{"formula": "pyrite-type palladium diselenide(010)", "case": "12.5-Å-thick slab", "xc": "PW91", "D(E) averaged from about 0.2 eV below to about 0.2 eV above E_F [states/eV per atom]": 0.457}
{"formula": "Hf2Zr2CN3", "sg": "P-6m2", "case": "neutral N-on-C antisite, 32-atom cell", "xc": "GGA-PBE", "D(E) averaged from about 0.4 eV below to about 0.4 eV above E_F [states/eV per atom]": 0.268}
{"formula": "aluminum tantalate(010)", "sg": "Pbcn, no. 60", "case": "5.6-Å-thick slab", "xc": "r2SCAN meta-GGA", "conduction band minimum below the vacuum level [eV]": 2.79}
{"formula": "Cd2Zn3S4Te(11-20)", "sg": "R3m, no. 160", "case": "4.1-Å-thick slab", "xc": "GGA-PBE", "surface energy γ [J m-2]": 0.14}
{"formula": "SrMn2P2", "sg": "P-3m1", "case": "(11-20) surface, 7.5 Å film", "xc": "MACE-MPA-0 (machine-learned potential)", "surface energy γ [J m-2]": 1.03}
{"formula": "LiB2C4", "sg": "Amm2", "case": "(010) surface, 7.9 Å film", "xc": "PET-OMAD-S (machine-learned potential)", "surface energy γ [J m-2]": 3.79}
{"formula": "TaPbS2(11-20)", "sg": "P63/mmc, no. 194", "case": "6.6-Å-thick slab", "xc": "GGA-PBE", "remark": "doubtful: it includes the strain energy of another functional's geometry", "surface energy γ [J m-2]": 1.03}
{"formula": "LiTi3S6", "sg": "P-3m1", "case": "Sn substituting for Ti (site 2 of 2), 1 in 9", "xc": "r2SCAN+rVV10", "remark": "doubtful: it includes the strain energy of another functional's geometry", "substitutional energy [eV]": 3.69}
{"formula": "W3Ge2Si4(100)", "sg": "C2/m, no. 12", "case": "8.0-Å-thick slab", "xc": "GGA-PBE", "work function Φ [eV]": 4.53}
{"formula": "thortveitite-type magnesium pyroarsenate", "sg": "C2/m, no. 12", "xc": "GGA-PBEsol", "a-axis lattice constant [Å]": 6.518, "cell length b [Å]": 8.581, "length of lattice vector c [Å]": 4.782, "density [g cm⁻³]": 3.953, "mean nearest-neighbour (NN) spacing [Å]": 1.756, "β angle of the conventional unit cell [degrees]": 102.8, "expt.": "a = 6.567, b = 8.524, c = 4.739 Å (X-ray diffraction, on the paper's own axes), density 3.982 g/cm³ (thortveitite type, directly measured density)"}
{"formula": "MnCoPdNi", "sg": "Pmm2, no. 25", "xc": "GGA-PBE", "remark": "without LO-TO splitting", "highest phonon wavenumber at q = 0 (without LO–TO splitting) [1/cm]": 244}
{"formula": "IrAl3(010)", "sg": "C2/m, no. 12", "case": "5.8-Å-thick slab", "xc": "GGA-PBEsol", "surface energy γ [J m-2]": 1.66}
{"formula": "antimony telluride(010)", "sg": "Immm, no. 71", "case": "12.5-Å-thick slab", "xc": "GGA-PBEsol", "mean nearest-neighbour (NN) spacing [Å]": 2.961, "film thickness (nucleus to nucleus) [Å]": 9.919, "shortest interatomic distance [Å]": 2.912}
{"formula": "GeSiO4(110)", "sg": "C2221, no. 20", "case": "15.0-Å-thick slab", "xc": "revTPSS", "ionization energy [eV]": 8.33}
{"formula": "InSb", "sg": "P4/mmm", "xc": "r2SCAN meta-GGA", "calculated energy gap [eV]": 0.00, "expt.": "InSb (ZnS type, F-43m): band gap 0.17 eV (298 K)"}
{"formula": "Cu2InAlO4(010)", "sg": "C2/m, no. 12", "case": "6.1-Å-thick slab", "xc": "GGA-PBE", "ionization energy [eV]": 4.63}
{"formula": "CdFe2Sb2P6O24", "sg": "R-3, no. 148", "xc": "GGA-PBE", "a-axis lattice constant [Å]": 8.473, "length of lattice vector c [Å]": 22.28, "density [g cm⁻³]": 3.731, "mean nearest-neighbour (NN) spacing [Å]": 1.616, "average nearest-neighbor distance around Fe (CN = 6) [Å]": 2.029, "expt.": "a = 8.313, c = 21.996 Å (295 K, powder X-ray diffraction)"}
{"formula": "HfZrGe2O8", "sg": "I-4, no. 82", "case": "neutral lithium interstitial defect (Li_{i}), supercell size: 24 atoms, reference: pure elements", "xc": "SevenNet-0 (machine-learned potential)", "ΔE_f [eV]": 0.25}
{"formula": "wurtzite AlN", "sg": "P63mc", "case": "(10-10) surface, 10.8 Å film", "xc": "LAK", "conduction band minimum below the vacuum level [eV]": 2.79, "expt.": "AlN (wurtzite, P63mc): electron affinity 1.9 eV (298 K)"}
{"formula": "WSeTe", "case": "niobium-for-tungsten substitution (NbW) in a sheet, 25% Nb doping", "xc": "r2SCAN meta-GGA", "remark": "doubtful", "work function Φ [eV]": 4.90}
{"formula": "sphalerite-type cadmium selenide", "xc": "GGA-PBE", "B_0 [GPa]": 45, "expt.": "CdSe (wurtzite, P63mc): bulk modulus 53 GPa"}
{"formula": "α-germanium nitride", "case": "neutral nitrogen monovacancy (VN) (site 2 of 4), supercell size: 28 atoms", "xc": "GGA-PBEsol", "remark": "doubtful", "net spin magnetisation per cell [μ_B]": 0.407, "largest atomic spin magnetic moment [μ_B]": 0.019}
{"formula": "AlGa2BN4", "sg": "Amm2, no. 38", "xc": "GGA-PBE", "volume per atom [Å^3/atom]": 10.2}
{"formula": "IrGe", "case": "(001)-oriented slab, thickness ≈ 9 Å", "xc": "GGA-PBEsol", "a-axis lattice constant [Å]": 3.561, "cell length b [Å]": 5.554, "mean nearest-neighbour (NN) spacing [Å]": 2.453, "separation of the outermost nuclei along the surface normal [Å]": 7.959}
{"formula": "B3PAsSb", "sg": "P3m1, no. 156", "xc": "DFT-LDA", "volume per atom [Å^3/atom]": 14.1}
{"formula": "CoNi(10-10)", "sg": "R-3m, no. 166", "case": "4.2-Å-thick slab", "xc": "GGA-PBEsol", "work function Φ [eV]": 4.78}
{"formula": "Bi5SbTe3Se6", "case": "nanosheet", "xc": "PET-OMat-S (machine-learned potential)", "mixing enthalpy ΔH_mix with respect to Bi5SbTe9 and Bi5SbSe9 in the same 2D structure [meV/atom]": 16.20}
{"formula": "HfZrO4", "sg": "P21", "case": "(100) surface, 5.0 Å film", "xc": "HSE06@PBE", "calculated energy gap [eV]": 5.14}
{"formula": "nickel monosilicide(010)", "sg": "Pmmn, no. 59", "case": "13.1-Å-thick slab", "xc": "r2SCAN meta-GGA", "work function Φ [eV]": 4.92, "expt.": "NiSi (Pnma): work function 4.84 eV (approximate value)"}
{"formula": "HfZr2TiSi4", "sg": "Pm, no. 6", "case": "molybdenum-for-zirconium substitution (MoZr) (site 1 of 2), 1 out of 8", "xc": "r2SCAN meta-GGA", "remark": "doubtful: it includes the strain energy of another functional's geometry", "substitutional energy [eV]": 1.64}
{"formula": "CdHgSSe", "sg": "R3m, no. 160", "case": "bismuth-for-mercury substitution (BiHg), at a (0001) biaxial strain of -3% (ordered structure's axes), site fraction 1/7", "xc": "GGA-PBEsol", "calculated max. energy gap near E_F [eV]": 0.471, "calculated HOMO-LUMO energy gap ΔE_HL [eV]": 0.000}
{"formula": "Y2AlSi2", "sg": "C2/m, no. 12", "case": "zinc-for-silicon substitution (ZnSi), 1 out of 14", "xc": "r2SCAN meta-GGA", "D(E) averaged from about 0.4 eV below to about 0.4 eV above E_F [states/eV per atom]": 0.448}